DFT results

HgBe$_3$S$_3$Te (P3m1) by MACE-MPA-0 (machine-learned potential) -> shear modulus (Hill average) 33.68 GPa, Young's modulus (Hill average) 87.88 GPa, elastic constant C11 113.2 GPa, elastic constant C12 50.68 GPa, elastic constant C13 48.71 GPa, elastic constant C33 159.9 GPa
kawazulite (Bi$_2$SeTe$_2$) by r²SCAN+rVV10 -> shear modulus (Hill average) 18.97 GPa, Young's modulus (Hill average) 47.22 GPa, elastic constant C11 76.29 GPa, elastic constant C12 19.88 GPa, elastic constant C13 18.47 GPa
Ga4AlBAs6 (P3m1), on the lattice of Ga4AlBP6 by r2SCAN -> shear modulus (Hill average) 53.97 GPa, Young's modulus (Hill average) 142.2 GPa, elastic constant C11 206.5 GPa, elastic constant C12 87.66 GPa, elastic constant C13 84.06 GPa
Au$_3$PS$_4$ (P$\bar{4}$3m) by PET-OMAD-S (machine-learned potential) -> shear modulus (Hill average) 12.23 GPa, Young's modulus (Hill average) 34.93 GPa, elastic constant C11 92.13 GPa, elastic constant C12 75.70 GPa, elastic constant C44 15.97 GPa, Poisson's ratio (Hill average) 0.428
CO$_2$ (Pnma) by r²SCAN+D3(BJ) -> shear modulus (Hill average) 4.18 GPa, Young's modulus (Hill average) 10.84 GPa, Poisson's ratio (Hill average) 0.297; vs experiment: CO2 (Pa-3): Poisson's ratio = 0.26 (80 K); CO2 (solid, Pa-3): Young's modulus = 13.12 GPa (80 K)
C$_{10}$F$_{22}$ (P$\bar{1}$) by rVV10 -> shear modulus (Hill average) 6.04 GPa, Young's modulus (Hill average) 15.92 GPa, Poisson's ratio (Hill average) 0.318
Pb$_2$Sn$_3$O$_8$ (C2/m) by SevenNet-l3i5 (machine-learned potential) -> shear modulus (Hill average) 28.07 GPa, Young's modulus (Hill average) 73.57 GPa, Poisson's ratio (Hill average) 0.310, longitudinal speed of sound in a polycrystal 3.801 km/s, transverse speed of sound in a polycrystal 1.993 km/s, elastic Debye temperature 262.1 K
ZnPbTeO6 (P312) by PET-OMat-S (machine-learned potential) -> shear modulus (Hill average) 59.53 GPa, Young's modulus (Hill average) 151.8 GPa, elastic constant C11 208.7 GPa, elastic constant C12 91.58 GPa, elastic constant C13 69.24 GPa, elastic constant C33 152.8 GPa
Au3Ag4In2 (C2/m) by SevenNet-l3i5 (machine-learned potential) -> shear modulus (Hill average) 7.82 GPa, Young's modulus (Hill average) 22.84 GPa, Poisson's ratio (Hill average) 0.459, longitudinal speed of sound in a polycrystal 2.925 km/s, transverse speed of sound in a polycrystal 0.801 km/s, elastic Debye temperature 102.1 K
TlPbIBr2 (Cmc21) by PET-OMat-S (machine-learned potential) -> shear modulus (Hill average) 5.79 GPa, Young's modulus (Hill average) 15.40 GPa, Poisson's ratio (Hill average) 0.331, longitudinal speed of sound in a polycrystal 1.960 km/s, transverse speed of sound in a polycrystal 0.986 km/s, elastic Debye temperature 97.12 K
Zr4ZnCdN (P-1) by MACE-MPA-0 (machine-learned potential) -> shear modulus (Hill average) 48.72 GPa, Young's modulus (Hill average) 127.8 GPa, Poisson's ratio (Hill average) 0.311, longitudinal speed of sound in a polycrystal 5.001 km/s, transverse speed of sound in a polycrystal 2.618 km/s, elastic Debye temperature 329.2 K
Sc6AlGaO (P4/nmm) by SevenNet-0 (machine-learned potential) -> shear modulus (Hill average) 32.00 GPa, Young's modulus (Hill average) 87.25 GPa, highest zone-centre vibration of the computed cell 342.5 cm⁻¹, energy relative to the F-43m order 0.472 meV/atom, Poisson's ratio (Hill average) 0.363, longitudinal speed of sound in a polycrystal 6.253 km/s
Ti$_2$MnPt$_2$CuGa$_2$ (P$\bar{4}$m2) by MACE-MPA-0 (machine-learned potential) -> shear modulus (Hill average) 44.58 GPa, Young's modulus (Hill average) 121.6 GPa, elastic constant C11 213.3 GPa, elastic constant C12 116.6 GPa, elastic constant C13 139.7 GPa, elastic constant C33 149.5 GPa
NaAgIn$_2$Se$_4$ (Aem2) by PET-MAD-S 1.6 (machine-learned potential) -> shear modulus (Hill average) 8.34 GPa, Young's modulus (Hill average) 23.25 GPa, highest zone-centre vibration of the computed cell 241.4 cm⁻¹, energy relative to the I-4 order 42.61 meV/atom, Poisson's ratio (Hill average) 0.394, longitudinal speed of sound in a polycrystal 3.153 km/s
LuWN$_3$ (R3c) by PBEsol -> shear modulus (Hill average) 48.68 GPa, Young's modulus (Hill average) 134.8 GPa, elastic constant C11 391.1 GPa, elastic constant C12 199.2 GPa, elastic constant C13 121.5 GPa
KLaBr$_4$ (P4/mmm) by r2SCAN -> shear modulus (Hill average) 11.38 GPa, Young's modulus (Hill average) 29.73 GPa, elastic constant C11 50.17 GPa, elastic constant C12 30.77 GPa, elastic constant C13 10.99 GPa